Simulation summary

Task: estimate the TPSS result for MnTe [P63/mmc] (+3.6% biaxial strain in the (0001) plane).
Answer: mean Fermi velocity ⟨v_F⟩ 2.836 10⁵ m/s and maximum site-projected spin moment 3.943 μB
When MnTe (P63/mmc) is measured, the ordered moment is 4.62 μB (for Mn, at 2 K, by neutron diffraction, on a single crystal).

Task: estimate the PBE+D3(BJ) result for silver bismuth oxide (AgBiO2) [R-3m, No. 166] (+1.5% biaxial strain in the (0001) plane).
Answer: electron band mass 0.45 m_e

Task: estimate the vdW-DF-cx result for zirconium tungsten oxide (ZrWO5) [Pmn2_1, No. 31] (+1.2% biaxial strain in the (010) plane).
Answer: hole conductivity effective mass (directional harmonic mean) 2.611 m_e

Task: estimate the GLLB-SC result for magnesium zinc oxide (Mg2ZnO3) [P-3m1, No. 164] (+0.8% uniaxial strain along [1-100]).
Answer: electron band mass 0.39 m_e

Q: What does PBE+rVV10L give for cadmium tungsten molybdenum oxide (Cd2WMoO8) [P2, No. 3] (-2.4% uniaxial strain along [001])?
A: The volume per atom is 12.7 A^3/atom.

Task: estimate the PET-OMat-S (machine-learned potential) result for CdBiS2Cl [Pnma, No. 62] (-2% biaxial strain in the (100) plane).
Answer: strain energy per atom 3.027 meV/atom and mean biaxial stress (tension positive) -1.024 GPa

Q: What does DFT-PBEsol give for MnFePtCo [P4mm] (-4.5% uniaxial strain along [001], other dimensions held)?
A: The calculated energy gap is 0.00 eV.

Q: What does DFT-PBEsol give for LaGeAlTiO6 [F-43m]?
A: The formation energy from the elements is -2.79 eV per atom.

Q: What does DFT (LDA) give for Ti2NbN3 [C2/m] (C2/m order with 44% unlike pairs)?
A: The average DOS within approximately ±0.4 eV of the Fermi level is 0.415 states/eV per atom and the total energy with respect to the C2/m configuration with 50% unlike-atom pairs is -4.967 meV/atom.

Task: estimate the DFT-PBEsol result for MgCd2ZnS4 [P3m1] (-3.6% uniaxial strain along [11-20]).
Answer: average transverse strain 1.185 %

Task: estimate the PBE+D3(BJ) result for GeSiO4 [Cmmm, No. 65] (+1.12% shear strain between [001] and [100]) (remark: without LO-TO splitting).
Answer: maximum zone-center phonon frequency (no LO-TO splitting) 859 1/cm

Q: What does DFT (LDA) give for nickel tin antimonide (Ni3Sn2Sb2) [C2/m, No. 12] (-1.5% uniaxial strain along [001])?
A: The volume per atom is 17.2 A^3/atom.

Task: estimate the DFT-PBEsol result for the Ni-Au-Sn compound Ni2AuSn [Cmcm, No. 63] (-2.4% uniaxial strain along [100]).
Answer: average DOS within approximately ±0.2 eV of the Fermi level 0.538 states/eV per atom, strain energy per atom 0.885 meV/atom and uniaxial tensile stress (negative in compression) -0.512 GPa

Q: What does DFT-PBEsol give for Fe2CoPd [P4/mmm] (-2.4% uniaxial strain along [001])?
A: The unit cell dimension a is 2.721 Å, the cell parameter along the c axis is 6.508 Å, the mass density is 9.550 g/cm³, the average nearest-neighbor distance is 2.468 Å, the d_min(Fe–first shell) is 2.413 Å and the maximum first-shell Fe–neighbour separation r_max is 2.914 Å.

Task: estimate the DFT (LDA) result for berlinite AlPO4 (remark: doubtful).
Answer: hole conductivity effective mass (directional harmonic mean) 3.863 m_e

Q: What does DFT-PBE give for scandium rhodium boride (ScRh3B) [Pm-3m, No. 221]?
A: The volume per atom is 14.0 A^3/atom.
In the lab, it shows a volume of 13.56 Å³/atom (diffraction).